DFT results

r2SCAN+rVV10 shifted to the HSE06 gap run on monoclinic (H3O)Ag(HSO4)2 (space group P21/c, no. 14) finished: refractive index at 589 nm (at 27° from a) = 1.57, refractive index at 589 nm (along b) = 1.61, refractive index at 589 nm (at 42° from c) = 1.64
r2SCAN+rVV10 run on tetragonal CsTlPbBi2 (space group I-4m2, no. 119) finished: nearest neighbours (Bi–Bi) = 3.11 Å, nearest neighbours (Pb–Bi) = 3.24 Å, nearest neighbours (Tl–Bi) = 3.24 Å, nearest neighbours (Cs–Bi) = 4.12 Å
r2SCAN+U run on orthorhombic Cu3Co4ZrO12 (space group Immm, no. 71) finished: field gradient Vzz (Co) = -4.39 ×10²¹ V/m², field gradient's asymmetry (Co) = 0.32, quadrupole coupling size (Co) = 44.5 MHz, highest NQR line (Co) = 9.45 MHz, field gradient Vzz (Zr) = -4.85 ×10²¹ V/m², field gradient's asymmetry (Zr) = 0.16
r2SCAN run on tetragonal RbLaMo2O8 (space group P4/nnc, no. 126) finished: distance to the next valence band = 0.00 eV
HSE06 run on orthorhombic copper selenophosphate (Cu3PSe4) (space group Pmn21, no. 31) finished: theoretical least direct gap = 1.07 eV, theoretical band gap with spin-orbit coupling = 1.04 eV [measured: band gap = 1.35 eV (optical band gap)]
r2SCAN run on hexagonal Hf6RhTe2 (space group P-62m, no. 189) finished: electrons per atom (filled shells, Te 5p) = 4.1, band centre from the Fermi level (filled shells, Te 5p) = -5.55 eV
r2SCAN+rVV10 run on monoclinic BaAgAsTe3 (space group P21/m, no. 11) finished: density = 6.37 g/cm³
r2SCAN run on tetragonal LaNiPdGe2 (space group I-4m2, no. 119) finished: field gradient Vzz (Ge) = 8.04 ×10²¹ V/m², field gradient's asymmetry (Ge) = 0.12, quadrupole coupling size (Ge) = 38.1 MHz, highest NQR line (Ge) = 6.34 MHz
r2SCAN run on rhombohedral Zn3Al2Se6 (space group R3, no. 146) finished: nearest neighbours (Zn–Se) = 2.37 Å, nearest neighbours (Al–Se) = 2.40 Å
r2SCAN+rVV10 run on K3La3TiS8 (space group R-3m) finished: hole mass (in the ab plane) = 1.0 m_e, hole mass (along c) = 7.8 m_e
r2SCAN run on orthorhombic caesium dihydrogen arsenate (CsH2AsO4) (space group Fdd2, no. 43) finished: bulk modulus = 23 GPa
r2SCAN run on orthorhombic YMnInS3 (space group Cmcm, no. 63) finished: distance to the next valence band of its spin = 0.26 eV